At the r2SCAN+rVV10 level, RbBi3O4Cl2 in P4/mmm, no. 123 shows a calculated least direct gap of 2.34 eV.
At the r2SCAN+D4 level, AsSBr in Ama2, no. 40 shows a calculated least direct gap of 2.40 eV.
At the HSE06+D3 level, HgBr2 in P42/nmc shows a calculated least direct gap of 2.43 eV, a density of 6.23 g/cm³ and an energy above competing phases of 24 meV/atom. In the lab, HgBr2 (Cmc21) shows a band gap of 3.3 eV and a density of 6.05 g/cm³ (298 K).
According to r2SCAN+rVV10, In3Te4Cl in Cm has a calculated least direct gap of 0.94 eV.
At the HSE level, Ca(N3)2 in Fddd, no. 70 shows a calculated least direct gap of 4.76 eV.
At the HSE level, AgI in Cm, no. 8 shows a calculated least direct gap of 2.27 eV. When AgI (P63mc) is measured, the band gap is 2.8 eV.
At the r²SCAN level, TlPb2Te2Cl in I4/mmm shows a calculated least direct gap of 1.54 eV.
According to HSE, BaGa2SiS6 in P1 has a calculated least direct gap of 3.89 eV. When BaGa2SiS6 (trigonal, R3) is measured, the band gap is 3.75 eV.
At the HSE level, KLi2In2As3 in P-4m2 shows a calculated least direct gap of 0.93 eV.
According to HSE, InSn2I5 in I4/mcm, no. 140 has a calculated least direct gap of 1.99 eV.
At the r²SCAN level, RbNa2O(OH) in I4mm, no. 107 shows a calculated least direct gap of 2.94 eV.
According to HSE, albite (NaAlSi3O8) has a calculated least direct gap of 6.95 eV.
According to r²SCAN, BaSn2BrF5 in P4mm, no. 99 has a calculated least direct gap of 2.80 eV.
At the HSE level, NaGeBrF2 in P21/m, no. 11 shows a calculated least direct gap of 4.11 eV.
At the HSE level, Cs2Se3S2 in P212121, no. 19 shows a calculated least direct gap of 1.36 eV.
At the HSE level, NaSb3O4I2 in P1, no. 1 shows a calculated least direct gap of 3.05 eV.
According to HSE, CaSnSiS4 in Pnma, no. 62 has a calculated least direct gap of 3.31 eV.
At the HSE level, Cs2BiNb5O15 in P4bm, no. 100 shows a calculated least direct gap of 4.64 eV, a calculated band gap with spin-orbit coupling of 4.53 eV, a density of 5.90 g/cm³ and an energy above competing phases of 24 meV/atom.
At the HSE level, TlInSnTe4 in I222 shows a calculated least direct gap of 1.43 eV.
At the HSE level, CaHg2B6O12 in P-1, no. 2 shows a calculated least direct gap of 5.11 eV, a calculated band gap with spin-orbit coupling of 5.03 eV, a density of 4.43 g/cm³ and an energy above competing phases of 38 meV/atom.
According to HSE, Bi2WO6 in Fmm2 has a calculated least direct gap of 3.93 eV, a density of 9.07 g/cm³ and an energy above competing phases of 10 meV/atom. Experiment gives Bi2WO6 (Pca21) a density of 9.5 g/cm³.
At the HSE level, KSnCl3 in R3c, no. 161 shows a calculated least direct gap of 4.19 eV.
At the r²SCAN level, SrPtRh2O6 in C2/c shows a calculated least direct gap of 1.93 eV.
According to HSE, Mg2TaN3 in C2/c, no. 15 has a calculated least direct gap of 2.13 eV.